Formula; Symmetry; Method; Average volume per atom [Å³/atom]; measured
tetragonal GeP; I4mm; r2SCAN+D3(BJ); 17.5; GeP (C2/m): volume = 20.75 Å³/atom (90 K, diffraction)
tetragonal MgN4SnY2; I-42m; PET-OMat-S (machine-learned potential); 16.5; -